First-principles data

Q: What does DFT (PBEsol) give for Fe3Ge (Fm-3m)?
A: The density of states within about 0.2 eV of the Fermi level is 0.761 states/eV per atom, the mean Fermi velocity is 2.717 10⁵ m/s, the spin polarisation near the Fermi level is -21.28 % and the largest spin moment on one atom is 2.523 μB.
Experimentally, Fe3Ge (Pm-3m) has an ordered moment of 2.2 μB (for Fe, by magnetisation measurements).